DFT results

Crystal, Space group, System, expt., Method, Remark, Result
AlB₂ (aluminium diboride), P6/mmm, on the lattice of MgB2, -, DFT-r2SCAN, -, DOS near EF (about ±0.2 eV) 0.135 states/eV per atom
MgCuPBr, P4/mmm, -, -, DFT (LDA), -, DOS near EF (about ±0.2 eV) 0.565 states/eV per atom; mean Fermi speed 4.462 10⁵ m/s
PbCrO3, Pm-3m, -, "ordered moment 1.9 μB (for Cr, neutron diffraction)", TPSS, not the ground state, DOS near EF (about ±0.2 eV) 0.562 states/eV per atom; spin polarization around the Fermi energy 99.99 %; max. atomic spin moment ms 2.010 μ_B
MoCr₆Co, P6̄m2, -, -, vdW-DF-cx, -, DOS near EF (about ±0.2 eV) 1.676 states/eV per atom